First-principles data

1. 2H-aluminum phosphide, (11-20)-oriented surface, 3.9 Å thick film: DFT-PBEsol valence band maximum below the vacuum level 6.01 eV
2. monoclinic Rb2WF4Cl2 (space group C2/m), (010)-oriented surface, 9.2 Å thick film: DFT-r2SCAN valence band maximum below the vacuum level 2.81 eV
3. Mo2Te3Se, free-standing 2D crystal: DFT-r2SCAN (remark: doubtful) valence band maximum below the vacuum level 4.98 eV
4. tetragonal In5AsSb4 (space group I-4), (100)-oriented surface, 15.2 Å thick film: WC valence band maximum below the vacuum level 4.24 eV
5. hexagonal GeS (germanium monosulfide) (space group P63mc), free-standing 2D crystal, thickness of 3 layers: r2SCAN+rVV10 (remark: doubtful) valence band maximum below the vacuum level 6.37 eV [observed: GeS (orthorhombic layered, Pnma): ionisation energy = 5.74 eV (XPS)]
6. BaCaZnP2 (space group Cmc21), (100) surface, 6.3 Å film: DFT-HSE06 valence band maximum below the vacuum level 3.85 eV
7. TlCuSe (space group P4/nmm), sheet, 2 layers: HSE12s valence band maximum below the vacuum level 3.34 eV
8. trigonal In3GaPAs3 (space group P3m1), (11-20)-oriented surface, 6.3 Å thick film: DFT-HSE06 valence band maximum below the vacuum level 5.69 eV
9. tetragonal Sr2MnTeO6 (space group I4/m), (100)-oriented surface, 11.2 Å thick film: r2SCAN+rVV10 (remark: not the ground state) valence band maximum below the vacuum level 5.32 eV
10. VCdI4, neutral V-on-I antisite (next to 1 Cd and 2 V) in a sheet, 36-atom cell: DFT-r2SCAN (remark: doubtful: the run may have ended in a false, metastable or unconverged electronic or spin state) valence band maximum below the vacuum level 4.93 eV
11. thortveitite-type Sc2Ge2O7 (space group C2/m), (110) surface, 10.3 Å film: HSEsol valence band maximum below the vacuum level 8.52 eV
12. orthorhombic CaCuBi (space group Pnma), (010)-oriented surface, 11.5 Å thick film: DFT-PBEsol valence band maximum below the vacuum level 3.51 eV